First-principles data

formula, space group, system, functional, remark, result, experiment
NaBaAgGeSe4, I-4, on the lattice of NaBaAgSnSe4, r2SCAN, -, computed E_g^dir 1.543 eV, -
orthorhombic Sc2InN3, Immm, "under biaxial strain of +1.6% in the (010) plane, other dimensions fixed", HSE06, -, computed E_gap 2.24 eV, -
Al3As2Sb, Imm2, "+4.5% biaxial strain in the (010) plane, other dimensions held", r2SCAN, -, ΔE vs. the undeformed cell 47.48 meV per atom; mean in-plane normal stress in the tension-positive convention 6.163 GPa, -
tetragonal ScGa2AlN4, P-4m2, -, LDA, -, electron effective mass 0.30 m_e, -
orthorhombic AuS2Cl, C2221, -, LDA, doubtful: it includes the strain energy of another functional's geometry, formation energy -0.25 eV per atom, -
Pd5CdP, P4/mmm, on the lattice of Pd5GaP, HSEsol, -, density of states N(E) averaged over approximately E_F ± 0.2 eV 0.268 states/eV per atom, -
rhombohedral Ca2NF, R-3m, -, r2SCAN, -, modulus of rigidity (Hill average) 48.64 GPa; VRH Young's modulus 120.0 GPa; elastic stiffness coefficient c11 168.4 GPa; elastic stiffness coefficient c12 42.90 GPa; elastic stiffness coefficient c13 37.18 GPa, -
tetragonal RhAu, I41/amd, in the unit cell of RhPt, r2SCAN+D3(BJ), -, magnetic moment per atom 0.51 μB/atom, -
orthorhombic CsRbLi4BiSb, Pmm2, -, PBEsol, -, lowest optical phonon frequency at Γ (imaginary shown as negative) 36.68 cm^-1, -
monoclinic Pt5Cd, C2/m, -, r2SCAN, -, density of states N(E) averaged over approximately E_F ± 0.2 eV 1.004 states/eV per atom, -
tetragonal LiCuH, P4/mmm, -, RPA@r2SCAN, -, formation energy 0.11 eV per atom, -
triclinic Mg2BeHgZn2Te3S3, P1, -, r2SCAN+D4, -, direction-averaged optical dielectric constant 6.433; directionally averaged long-wavelength refractive index 2.536, -
rhombohedral Ca2Rh3Sb, R-3m, in the unit cell of Ca2Rh3As, PBEsol, -, density of states N(E) averaged over approximately E_F ± 0.2 eV 0.525 states/eV per atom; polarization-averaged intraband plasma energy 3.539 eV; intraband plasma frequency ω_p (E ∥ ab) 3.147 eV; free-carrier plasma energy in the c direction 4.215 eV; directionally averaged resistivity–mean free path product 17.60 10⁻¹⁶ Ω m²; ab-plane ρ × λ 20.35 10⁻¹⁶ Ω m², -
monoclinic K4SiCN4, C2/m, -, PET-MAD-S 1.6 (machine-learned potential), -, formation energy -0.43 eV per atom, -
4H-ZnS, P63mc, under uniaxial strain of -1.2% in the [11-20] direction, vdW-DF3-opt2, -, volume 19.5 A^3/atom, "unstrained ZnS (4-layer polytype, P63mc): volume = 19.81 Å³/atom (diffraction)"
monoclinic Rb2AcBiS4, P2/m, -, r2SCAN, -, formation energy -1.56 eV per atom, -
hexagonal YHI2, P63/mmc, -, r2SCAN+D3(BJ), -, formation energy -1.59 eV per atom, -
monoclinic MnFePt2Ni8, C2/m, -, HISS, -, magnetic moment per atom 1.31 μB/atom, -
trigonal W2MnSe4Te2, P3m1, -, HSE12, not the ground state, maximum atom-resolved spin moment 4.020 Bohr magnetons, -
2H-YCuO2, -, under uniaxial strain of -1.6% in the [0001] direction, PBEsol+U, -, volume 14.9 A^3/atom, -
rhombohedral CaNi3, R-3m, -, HSE06, "doubtful: the cells may be in different spin or electronic states, so their differences needn't come from the stated change", density of states N(E) averaged over approximately E_F ± 0.2 eV 0.606 states/eV per atom, -
cubic Ni2SnO4, Fd-3m, -, r2SCAN+rVV10, not the ground state, formation energy -1.45 eV per atom, -
tetragonal GeSi5, I-4m2, -, GLLB-SC, -, computed E_gap 0.98 eV, -
triclinic Zn2Ge2P2SbAs, P1, "under biaxial strain of +2.4% in the (001) plane, other dimensions fixed", r2SCAN, -, ΔE vs. the undeformed cell 12.29 meV per atom; mean in-plane normal stress in the tension-positive convention 3.452 GPa, -